Calculated properties

crystal, space group, case, method, remark, result, experiment
MgZn5S6, C222, -, DFT-HSE06, doubtful: it includes the strain energy of another functional's geometry, formation energy -1.0 eV per atom, -
triclinic C₁₄H₁₄NiO₁₆, P1̄, -, rVV10, -, net magnetic moment 0.0 μB per atom, -
C5RuSe5, C2/c, -, DFT-PBEsol, -, hole mass (harmonic mean over directions) 1.032 m_e, -
monoclinic C₁₂H₁₂O₄, C2/m, at 4.5 GPa, PET-OMat-S+D3(BJ) (machine-learned potential), -, volume 7 Å³ per atom, "C12H12O4 (C2/m) at ambient pressure: volume 9.20 Å³/atom (293 K, diffraction)"
tetragonal NbTaGe, I4/mmm, -, DFT-PBEsol, -, formation energy -0.4 eV per atom, -
monoclinic NbW₂Mo₄, C2/m, at 4 GPa, DFT-r2SCAN, -, lattice constant a 18.18 Å; lattice constant b 4.473 Å; lattice constant c 2.738 Å; density 12.66 g/cm³; mean distance to the nearest neighbour 2.714 Å; shortest distance from Mo to its first shell of neighbours 2.699 Å, -
hexagonal TiMo₂, P6₃/mmc, -, DFT-HSE06, -, calculated band gap 0.0 eV, -
monoclinic Hf₂NbS₅Te, Cm, "ε_[100] = -1%, uniaxial", rev-vdW-DF2, -, "density of states within about 0.2 eV of the Fermi level 0.393 states/eV per atom; energy relative to the unstrained cell 0.893 meV/atom; uniaxial stress, positive in tension -1.223 GPa", -
triclinic C₁₆H₁₀ZnN₄O₂, P1̄, at 4 GPa, r²SCAN+D3(BJ), -, hole mass (harmonic mean over directions) 1.643 m_e, -
rhombohedral Ga₅PAs₄, R3̄m, -, PET-OMAD-S (machine-learned potential), -, elastic constant C44 47.01 GPa; Poisson's ratio (Hill average) 0.344; longitudinal speed of sound in a polycrystal 4.316 km/s; transverse speed of sound in a polycrystal 2.105 km/s; elastic Debye temperature 267.6 K, -
orthorhombic ZrMnPt₂, Pmmm, -, r²SCAN-L, not the ground state, net magnetic moment 0.0 μB per atom, -
Co2InAg3Al4, Amm2, -, DFT-PBEsol, -, density of states within about 0.2 eV of the Fermi level 0.372 states/eV per atom; spin polarisation near the Fermi level -9.24 %; largest spin moment on one atom 0.433 μB, -